Computed values

According to PET-OMAD-S (machine-learned potential), As3In6NP2 (P3m1) (remark: without LO-TO splitting) has a highest zone-center phonon frequency of 500 cm-1.
When unstrained HfO4Si (I41/amd) is measured, the thermal conductivity is 13.3 W/(m K) (polycrystal, 97.6% dense, 303 K, laser flash and hot disk). At the r2SCAN meta-GGA level, hafnon (HfO4Si) (under biaxial strain of +1% in the (100) plane) shows a lowest optical phonon at the zone centre (negative if imaginary) of 146.3 cm⁻¹, a mean lattice thermal conductivity at 300 K of 17.10 W/(m K), a lattice thermal conductivity across the c axis at 300 K of 16.74 W/(m K), a lattice thermal conductivity along the c axis at 300 K of 17.81 W/(m K) and a mean lattice thermal conductivity at 300 K with a single isotope of each element of 17.21 W/(m K).
According to optB88-vdW+SOC, NiPtW (P4/nmm) has a density of states within about 0.2 eV of the Fermi level of 1.130 states/eV per atom, a largest spin moment on one atom of 0.475 μB and a largest orbital moment on one atom, in size of 0.035 μB.
At the DFT (PBEsol) level, CdSe4Zn3 (P-4m2) shows a formation energy of -0.63 eV/atom.
According to DFT (PBEsol), CuMoO4-III ((010)-plane biaxial strain: -4.5%, cell clamped out of plane) (remark: not the ground state; doubtful) has a lowest optical phonon at the zone centre (negative if imaginary) of 120.1 cm⁻¹.
At the r2SCAN+D3(BJ) level, S6SeTeW4 (Cm) shows a formation energy of -0.82 eV/atom.
At the r2SCAN meta-GGA level, MoNi5 (Cmmm) shows a bulk modulus of 239 GPa.
According to CHGNet 0.3.0 (machine-learned potential), Al2Zr (P6/mmm) has a lowest optical phonon at the zone centre (negative if imaginary) of 80.92 cm⁻¹.
At the HSE06 hybrid DFT level, C4NbV4 (I4/m) (remark: without LO-TO splitting) shows a highest zone-center phonon frequency of 733 cm-1.
Measurements on Li3Sb (Fm-3m) find a volume of 17.75 Å³/atom (diffraction). At the DFT (PBEsol) level, cubic Li3Sb shows a volume of 17.1 Å³/atom.
At the DFT (PBEsol) level, MgZn2S2Te (P3m1) shows a volume of 23.1 Å³/atom.
At the HSE06 hybrid DFT level, MgOY3 (Pm-3m) shows a density of states within about 0.2 eV of the Fermi level of 0.405 states/eV per atom, a shear modulus (Hill average) of 52.42 GPa, a Young's modulus (Hill average) of 127.0 GPa, an elastic constant C11 of 128.9 GPa, an elastic constant C12 of 45.42 GPa and an elastic constant C44 of 61.04 GPa.
According to r2SCAN meta-GGA, Cs2OP2S5 (Imm2) has a volume of 31.0 Å³/atom.
According to r2SCAN meta-GGA, monoclinic BaBiO3 (C2/m) has a lowest optical phonon at the zone centre (negative if imaginary) of 53.14 cm⁻¹.
At the vdW-DF3-opt2 level, GeNaSb (P6_3mc) ((0001)-plane biaxial strain: +2%, cell clamped out of plane) shows an energy relative to the unstrained cell of 5.447 meV/atom and a mean in-plane stress, positive in tension of 1.539 GPa.
At the PET-OMat-S (machine-learned potential) level, ZnIn2Se4 (P-42m) (-1% biaxial strain in the (001) plane) (remark: without LO-TO splitting) shows a highest zone-center phonon frequency of 205 cm-1.
At the HSE06 hybrid DFT level, Ga4Pd3Y (P4/mmm) shows a density of states within about 0.2 eV of the Fermi level of 0.414 states/eV per atom.
According to Stillinger-Weber (force field), SSeTe2Zn4 (Cm) has a volume of 24.9 Å³/atom.
At the HSE06 hybrid DFT level, AgGaPdPt (I4/mmm) (under biaxial strain of -2% in the (001) plane) shows a density of states within about 0.2 eV of the Fermi level of 0.200 states/eV per atom, an energy relative to the unstrained cell of 5.236 meV/atom and a mean in-plane stress, positive in tension of -2.999 GPa.
At the r2SCAN-L level, Cd6S4SeTe (Cm) shows a formation energy of -0.72 eV/atom.
At the PET-OMat-S (machine-learned potential) level, Al2SbAs (P4/mmm) shows a volume of 21.4 Å³/atom.
According to HSE06 hybrid DFT, MgZrTiO5 (Cmc21) has a mean distance from Zr to its 6 nearest neighbours of 2.088 Å.
According to PET-OMat-S (machine-learned potential), CuGa2LiSe4 (I-42m) has an elastic constant C44 of 29.92 GPa, a Poisson's ratio (Hill average) of 0.292, a longitudinal speed of sound in a polycrystal of 4.102 km/s, a transverse speed of sound in a polycrystal of 2.224 km/s and an elastic Debye temperature of 259.6 K.
According to r2SCAN meta-GGA, Cl4F2K2Si (C2/m) has a volume of 22.7 Å³/atom.